Simulation summary

Q: What does r²SCAN give for Ca₃PBr₃ in Pm-3m?
A: The average volume per atom is 28.9 Å^3/atom.

Q: What does GGA-PBEsol give for CeAgSi₂ in Cmcm?
A: The average volume per atom is 18.7 Å^3/atom.

Q: What does MACE-MPA-0 (machine-learned potential) give for ordered YGa₀.₂Al₀.₈ in P4/mmm?
A: The average volume per atom is 23.7 Å^3/atom.

Task: estimate the GGA-PBEsol result for Mn2Co2SiGe in P-6m2.
Answer: average volume per atom 11.3 Å^3/atom

Task: estimate the GGA-PBEsol result for TaTi₃P₄ in C2.
Answer: average volume per atom 15.2 Å^3/atom

Q: What does SevenNet-0 (machine-learned potential) give for Mg3InO in Pm-3m?
A: The average volume per atom is 16.7 Å^3/atom.

Task: estimate the MACE-MPA-0 (machine-learned potential) result for NbRu4CuAl4 in Amm2.
Answer: average volume per atom 14.1 Å^3/atom

Task: estimate the r²SCAN result for GeSi₃C in R-3m.
Answer: average volume per atom 17.1 Å^3/atom

Q: What does GGA-PBEsol give for CaPdAuGa₂ in P4/nmm?
A: The average volume per atom is 19.0 Å^3/atom.

Task: estimate the r²SCAN result for Ca2ZnGa6 in C2/m.
Answer: average volume per atom 19.6 Å^3/atom

Q: What does r²SCAN give for NaSi3Ge3 in Cmc21?
A: The average volume per atom is 20.3 Å^3/atom.

Task: estimate the MACE-MPA-0 (machine-learned potential) result for CoSi in P21/c.
Answer: average volume per atom 10.8 Å^3/atom

Task: estimate the HSE result for Y₂Mn₂Ga₂B in C2/m.
Answer: average volume per atom 16.7 Å^3/atom

Q: What does r²SCAN give for AgCuTeO in P4/nmm?
A: The average volume per atom is 19.3 Å^3/atom.

Task: estimate the EAM (force field) result for 4H hexagonal elemental silver.
Answer: average volume per atom 17.2 Å^3/atom
In the lab, it shows a volume of 18.04 Å³/atom (diffraction).

Q: What does PBEsol+U give for Sr2CrNbO6 in Fm-3m (remark: not the ground state)?
A: The average volume per atom is 12.2 Å^3/atom.